At the HSE06 level, stannite-type CuMn$_{2}$InSe$_{4}$ shows a mean atomic volume of 25.3 Å³/atom.
According to AM05+U+SOC, BiCrCl$_{6}$ (No. 5) has a net spin moment of 0.37 μB/atom.
According to HSE06+D3(BJ), C$_{2}$H$_{3}$AuClN (No. 11) (pressure: 1.5 GPa) has a calculated minimum vertical band gap of 4.449 eV.
According to GGA-PBEsol, Y$_{8}$Te$_{3}$ (No. 166) (keeping the Y$_{8}$Se$_{3}$ lattice) has a calculated energy band gap of 0.00 eV.
According to PET-OMat-S (machine-learned potential), Ru$_{5}$Co$_{2}$Ni$_{5}$ (No. 12) has a bulk modulus B$_{0}$ of 218 GPa.
At the GGA-PBEsol level, La$_{3}$Pt$_{2}$CuIn$_{3}$ (No. 189) shows a density of electronic states g(E) within roughly 0.2 eV on either side of the Fermi level of 0.618 states/eV per atom.
According to r²SCAN+rVV10, TiSTe (P3m1) has a density of electronic states g(E) within roughly 0.2 eV on either side of the Fermi level of 0.383 states/eV per atom.
At the GGA-PBEsol level, cubic perovskite strontium tin oxide (under biaxial strain of +3% in the (111) plane) shows a mean atomic volume of 13.9 Å³/atom. When unstrained SrSnO3 (Pnma) is measured, the volume is 13.13 Å³/atom (diffraction).
At the r²SCAN level, LuMn4Cu3O12 (Im-3) shows a mean atomic volume of 9.5 Å³/atom.
According to AM05, In$_{3}$As$_{2}$Sb (No. 164) (+2.4% strain along [0001], no Poisson relaxation) has a calculated energy band gap of 0.00 eV.
According to r²SCAN+D3(BJ), 1T-titanium(IV) selenide (uniaxial [1$\bar{1}$00] strain of -1.5%) has a reflectance at 589 nm of 37.38 %, a refractive index n (λ = 589 nm) of 2.063, an extinction coefficient at 589 nm of 1.948, a refractive index n (λ = 193 nm) of 1.089 and an extinction coefficient at 193 nm of 1.652. In experiments on unstrained TiSe2 (P-3m1), the refractive index is 5.92.
At the HSE06 level, In$_{3}$PAs$_{2}$ (No. 71) shows a calculated energy band gap of 0.00 eV. In experiments on In3PAs2 (alloy, F-43m), the band gap is 0.7 eV (0 K, transmission edge and photoluminescence).
At the HSE06 level, V2MoFe (Fm-3m) shows a bulk modulus B$_{0}$ of 249 GPa.
According to GGA-PBEsol, Hf$_{3}$WN$_{6}$ (No. 36) has a calculated minimum vertical band gap of 1.867 eV.
According to SOGGA, IrCo4 (C2/m) has a net spin moment of 1.23 μB/atom.
According to B3PW91, GaAlBAs$_{2}$P (No. 1) has a calculated energy band gap of 1.74 eV.